{"formula": "cubic perovskite BaNbO₃", "sg": "Pm-3m", "xc": "HSE06", "volume per atom [Å3/atom]": 13.6, "expt.": "volume 13.18 Å³/atom (diffraction)"}
{"formula": "MgTiFe₄", "sg": "F-43m", "xc": "r2SCAN", "remark": "doubtful", "magnetic moment per atom [Bohr magnetons per atom]": 1.25}
{"formula": "SrCuIn2Sn", "sg": "I4mm", "xc": "PBEsol", "in-plane ρ0 × λ (⊥ c) [10⁻¹⁶ Ω m²]": 16.64, "ρλ product along [001] [10⁻¹⁶ Ω m²]": 43.43, "Poisson's ratio (Hill)": 0.282, "vL (polycrystal) [km/s]": 3.659, "isotropic aggregate VS [km/s]": 2.015, "Debye temperature derived from elastic moduli [K]": 230.6}
{"formula": "Y₂ZrAl₆", "sg": "P6/mmm", "xc": "MS0", "enthalpy of formation [eV atom⁻¹]": -0.52}
{"formula": "In₂NAs", "sg": "P3m1", "case": "(10-10) biaxial strain, ε = -3%", "xc": "r2SCAN", "remark": "doubtful", "electron-phonon interaction constant lambda": 0.191, "electron mean free path λ (300 K) [nm]": 15.95}
{"formula": "Be₂SbN₃", "sg": "Cmc2₁", "xc": "PET-OMAD-S (machine-learned potential)", "Voigt–Reuss–Hill shear modulus [GPa]": 118.8, "Hill Young's modulus EH [GPa]": 288.8, "Poisson's ratio (Hill)": 0.216, "vL (polycrystal) [km/s]": 7.940, "isotropic aggregate VS [km/s]": 4.779, "Debye temperature derived from elastic moduli [K]": 738.4}
{"formula": "FeNi2Ag", "sg": "R-3m", "xc": "PBEsol", "lowest optical-branch frequency at the BZ center (negative for an imaginary mode) [cm^-1]": 70.76}
{"formula": "Rb₂TlInTe₂", "sg": "Pm", "xc": "r²SCAN+SOC", "enthalpy of formation [eV atom⁻¹]": -0.74}
{"formula": "Cs₂PtF₄Cl₂", "sg": "I4/mmm", "xc": "PET-MAD-S 1.6+D3(BJ) (machine-learned potential)", "remark": "without LO-TO splitting", "highest-frequency Γ mode without LO–TO splitting [cm^-1]": 553}
{"formula": "VReS₃Se", "sg": "P3m1", "case": "same cell size and shape as WReS₃Se", "xc": "r2SCAN", "magnetic moment per atom [Bohr magnetons per atom]": 0.26}
{"formula": "AlPS₃Se", "sg": "P1", "xc": "r2SCAN", "lowest optical-branch frequency at the BZ center (negative for an imaginary mode) [cm^-1]": 82.84, "average ε∞": 4.994, "n_avg (long-wavelength limit, mean over directions)": 2.235}
{"formula": "Sn₅Si₇", "sg": "P3m1", "xc": "PET-OMAD-S (machine-learned potential)", "bulk elastic modulus [GPa]": 60}
{"formula": "AgGa2S3I", "sg": "Cm", "xc": "PBEsol", "bulk elastic modulus [GPa]": 40}
{"formula": "Ta2V2CN", "sg": "P-3m1", "xc": "HSE06", "lowest optical-branch frequency at the BZ center (negative for an imaginary mode) [cm^-1]": 82.64}
{"formula": "MgSnBi2", "sg": "I-42d", "xc": "r²SCAN+rVV10", "volume per atom [Å3/atom]": 37.1}
{"formula": "AgHSe", "sg": "Aem2", "case": "(100) biaxial strain, ε = +2%", "xc": "r²SCAN+D3(BJ)", "lattice constant a [angstrom]": 6.640, "b [angstrom]": 6.069, "unit-cell edge length c [angstrom]": 6.078, "theoretical density [g/cm3]": 5.094, "average distance from each atom to its closest neighbor [angstrom]": 1.816, "minimum first-shell coordination distance d_min of H [angstrom]": 1.471}